Calculated properties

Nb3Co2Mg3 in P-62m by r²SCAN (remark: without LO-TO splitting) => ω_max(Γ) 339 cm⁻¹
ScIn2N3 in P-3m1, -2.25% biaxial strain in the (0001) plane by PBEsol (remark: without LO-TO splitting) => ω_max(Γ) 614 cm⁻¹
ordered Cd0.6Hg0.4Se in R3m, +1% biaxial strain in the (10-10) plane by vdW-DF3-opt2 (remark: without LO-TO splitting) => ω_max(Γ) 181 cm⁻¹
W3In in Pm-3n by HSE06 (remark: without LO-TO splitting) => ω_max(Γ) 225 cm⁻¹
Na2SnMg2Te4 in C2/m by HSE06 (remark: without LO-TO splitting) => ω_max(Γ) 302 cm⁻¹
rock-salt InN in Fm-3m, +6.75% shear strain between [110] and [001] by r²SCAN (remark: without LO-TO splitting) => ω_max(Γ) 282 cm⁻¹ [experimental value: InN (F-43m): highest zone-centre phonon = 457 cm⁻¹ (film, Raman scattering)]
Li2O (lithium oxide) in Fm-3m, +6.75% shear strain between [001] and [110] by r²SCAN+D3(BJ) (remark: without LO-TO splitting) => ω_max(Γ) 576 cm⁻¹ [experimental value: unstrained Li2O (antifluorite, Fm-3m): highest zone-centre phonon = 520 cm⁻¹ (powder, Raman spectroscopy)]
CuAu2PdIn in P3m1 by PBEsol (remark: without LO-TO splitting) => ω_max(Γ) 211 cm⁻¹
TaNbCuAl3 in R3m, +2% uniaxial strain along [1-100] by vdW-DF3-opt2 (remark: without LO-TO splitting) => ω_max(Γ) 526 cm⁻¹
NaAgLiSb in P63mc, +1% biaxial strain in the (0001) plane, other dimensions held by r²SCAN (remark: without LO-TO splitting) => ω_max(Γ) 313 cm⁻¹
Ba6NaCd2In3 in Immm, +2% biaxial strain in the (010) plane, other dimensions held by r²SCAN (remark: without LO-TO splitting) => ω_max(Γ) 117 cm⁻¹
NbMoN in Pmn21 by PET-OMAD-S (machine-learned potential) (remark: without LO-TO splitting) => ω_max(Γ) 599 cm⁻¹
CuF3 (copper(III) fluoride) in R-3c, +2.4% biaxial strain in the (10-10) plane, other dimensions held by PBEsol (remark: without LO-TO splitting) => ω_max(Γ) 552 cm⁻¹
Ba2SrTl2AsP3 in Cm by SevenNet-0 (machine-learned potential) (remark: without LO-TO splitting) => ω_max(Γ) 305 cm⁻¹
NbVRuC in P-3m1 by MACE-MPA-0 (machine-learned potential) (remark: without LO-TO splitting) => ω_max(Γ) 603 cm⁻¹
VSi2 (vanadium disilicide) in Fddd by MACE-MPA-0 (machine-learned potential) (remark: without LO-TO splitting) => ω_max(Γ) 422 cm⁻¹
In4Ga3Sb3As4 in R3m by PET-OMat-S (machine-learned potential) (remark: without LO-TO splitting) => ω_max(Γ) 234 cm⁻¹
monoclinic silver carbonate, +1.5% biaxial strain in the (010) plane, other dimensions held by HSE06 (remark: without LO-TO splitting) => ω_max(Γ) 1551 cm⁻¹
CsRbCd2P2 in P4mm, +1.6% biaxial strain in the (001) plane, other dimensions held by PBEsol (remark: without LO-TO splitting) => ω_max(Γ) 236 cm⁻¹
Sc2ZrIn in P4/mmm, +2% biaxial strain in the (001) plane, other dimensions held by LDA (remark: without LO-TO splitting) => ω_max(Γ) 206 cm⁻¹
In2Ga2SSe3 in Pm, -2% biaxial strain in the (001) plane by HSE06+D3(BJ) (remark: without LO-TO splitting) => ω_max(Γ) 326 cm⁻¹
InZn4Al2 in C2/m by PET-OMAD-S (machine-learned potential) (remark: doubtful; without LO-TO splitting) => ω_max(Γ) 380 cm⁻¹
Co2In3 in P-3m1 by HSE06 (remark: doubtful; without LO-TO splitting) => ω_max(Γ) 187 cm⁻¹
Nb3CrC4 in Pm-3m, -2% biaxial strain in the (001) plane by HSE06 (remark: without LO-TO splitting) => ω_max(Γ) 686 cm⁻¹